When a neutral Sc vacancy in ScAgZn2 [Fm-3m] (32-atom cell) is calculated with AM05, the N(E) within ~0.4 eV of EF is 0.440 states/eV per atom.
We ran HSE06 on ordered Sn1.5Ge1.5N4 [Imm2] and found that its theoretical electronic band gap is 1.85 eV.
When FeAuZn [P4/nmm] is calculated with PBEsol, the E_f is -0.05 eV/atom.
When Heusler NbCo2Al [Fm-3m] is calculated with optB88-vdW, the N(E) within ~0.4 eV of EF is 0.521 states/eV per atom, the spin polarisation near the Fermi level is 13.79 % and the largest atomic spin magnetic moment is 0.991 Bohr magnetons. Measurements on it find an ordered moment of 0.67 μB (for Co).
We ran r2SCAN on a 2D form of ZrGeSSe3 [Cmc2_1] (1L nanosheet) and found that its electron affinity (EA) is 4.03 eV.
We ran HSE12s on Ti3Ir4In [P4/mmm] and found that its N(E) within ~0.4 eV of EF is 0.383 states/eV per atom.
When TaVN [P3m1] is calculated with PET-OMat-S (machine-learned potential), the Hill shear modulus is 90.79 GPa, the VRH Young's modulus is 241.1 GPa, the C11 is 391.0 GPa, the C12 is 136.8 GPa, the C13 is 163.9 GPa and the C33 is 388.2 GPa.
We ran PBEsol on Hf2Pt3Pd [P4mm] and found that its B0 is 205 GPa.
When O substituting for N (site 3 of 8) in InGa4Al3N8 [Pm] (1 in 16) is calculated with SevenNet-0 (machine-learned potential), the energy of substitution is -2.06 eV.
We ran PBEsol on a neutral vanadium antisite on the Ni site (site 1 of 3) in VNi7 [P-6m2] (Ni-rich limit, 24-atom supercell) and found that its formation energy is -0.57 eV.
We ran r2SCAN+rVV10 on V2MoMn [Pmma] and found that its E_f is -0.11 eV/atom.
We ran PBEsol on RhPdGa [I4mm] and found that its mean atomic volume is 13.9 Å^3/atom.
We ran HSE06+D3(BJ) on substitutional Hg on the Ga site (Hg_{Ga}) in InGaSe3 [C2/m] (1 of 6 replaced) (remark: doubtful) and found that its net spin magnetic moment per cell is 0.250 Bohr magnetons and its largest atomic spin magnetic moment is 0.065 Bohr magnetons.
We ran HSE06 on the (001) surface of PdNi2B [Cmcm] (13.3 Å film) and found that its E_vac − EF is 4.11 eV.
We ran PET-OMat-S (machine-learned potential) on La4CoTe2 [I4/mmm] and found that its Hill shear modulus is 13.30 GPa, its VRH Young's modulus is 36.22 GPa, its C11 is 60.50 GPa, its C12 is 28.81 GPa, its C13 is 32.62 GPa and its C33 is 90.49 GPa.
When a neutral vacancy on the Hf sublattice (v_{Hf}) in Hf2VSnS8 [P2/m] (36-atom host supercell) is calculated with r2SCAN, the theoretical largest spacing between adjacent energy levels near the Fermi level is 0.541 eV and the theoretical energy gap between occupied and unoccupied states is 0.048 eV.